Calculated properties

## CoMoW [P3m1, No. 156]
EAM (force field) results
lowest optical phonon at the zone centre (negative if imaginary): 75.00 cm⁻¹

## TeSO4 [C2/c, No. 15]
r²SCAN results
hole mass (harmonic mean over directions): 2.385 m_e

## B2AsN [R3m]
GGA-PBEsol results
volume: 10 Å³ per atom

## zircon-type scandium vanadate, ε_[001] = -3.6%, uniaxial
GGA-PBEsol results
calculated smallest direct gap: 2.707 eV
measured: unstrained ScVO4 (I41/amd): optical gap = 3.49 eV (77 K, lowest band of the luminescence excitation spectrum)

## PbZn2O3 [Immm], at 10 GPa
PBEsol+U results
hole mass (harmonic mean over directions): 0.576 m_e

## VPt3 [P63/mmc], spins ferromagnetic
TASK results
net magnetic moment: 0.3 μB per atom
measured: VPt3 (Cu3Au type, Pm-3m): saturation moment per atom = 0.0253 μB (atomically ordered)

## zincblende beryllium telluride, ε_[110] = +1.2%, uniaxial
LDA results
volume: 22 Å³ per atom

## 1T-niobium disulfide, ε_[0001] = -1.5%, uniaxial
LDA results
density of states within about 0.2 eV of the Fermi level: 0.620 states/eV per atom
mean Fermi velocity: 4.391 10⁵ m/s

## Nb2ZrSiC4 [P3m1, No. 156]
r²SCAN results
volume: 14 Å³ per atom

## C5H8O3S2 [P2_1/c, No. 14]
r2SCAN+D3(BJ) results
calculated smallest direct gap: 3.267 eV

## Sn2Ca3GeF18 [R32, No. 155]
HSE results
calculated smallest direct gap: 7.955 eV
median energy of the optical transitions: 16.07 eV

## C4H3BrN2 [P2_1/c, No. 14], under 1 GPa pressure
HSE06+D3(BJ) results
calculated band gap: 4.5 eV

## Sn4Ni2Ag [R-3m, No. 166]
PET-OMat-S (machine-learned potential) results
formation energy: -0.2 eV per atom

## La2Ba2O5 [P2_1/c, No. 14], +1.5% biaxial strain in (001), no Poisson relaxation
MGGAC results
calculated smallest direct gap: 4.466 eV

## TlFe2S2 [I4/mmm, No. 139]
SCAN results
remark: doubtful: it includes the strain energy of another functional's geometry
formation energy: -0.3 eV per atom

## Pd9MnNb2 [P4/mmm, No. 123]
HSE results
calculated band gap: 0.0 eV

## Sr2SiPtO6 [I4/m, No. 87]
N12 results
elastic constant C33: 229.5 GPa
elastic constant C44: 64.19 GPa
Poisson's ratio (Hill average): 0.325
longitudinal speed of sound in a polycrystal: 6.196 km/s
transverse speed of sound in a polycrystal: 3.157 km/s
elastic Debye temperature: 474.5 K

## ordered Zr0.5Ti0.5Te2 [P2/m, No. 10], +2.4% biaxial strain in (100), no Poisson relaxation
mBEEF results
remark: doubtful: the average over energy may be far from the value at the Fermi level itself, and can even change the other way
density of states within about 0.2 eV of the Fermi level: 0.309 states/eV per atom

## HgGaBr4 [P-1], +4.5% biaxial strain in the (001) plane
evGW0@PBEsol results
calculated smallest direct gap: 4.485 eV

## C6H5N3OS [P2_1, No. 4], under 6 GPa pressure
rVV10 results
calculated band gap: 2.2 eV

## Ba2PtPdPb4 [Amm2]
MACE-MPA-0 (machine-learned potential) results
lowest optical phonon at the zone centre (negative if imaginary): 38.06 cm⁻¹

## Sn3C2Si3 [P3m1]
r²SCAN results
volume: 18 Å³ per atom

## FeTi2N [P6_3/mmc, No. 194]
PET-OMat-S (machine-learned potential) results
formation energy: -0.9 eV per atom

## ZnBeO2 [I-42d, No. 122]
GGA-PBEsol results
density: 4.907 g/cm³
mean distance to the nearest neighbour: 1.738 Å
lattice constant a: 4.257 Å
lattice constant c: 7.948 Å
mean distance from the Zn site to its 4 nearest neighbours: 1.972 Å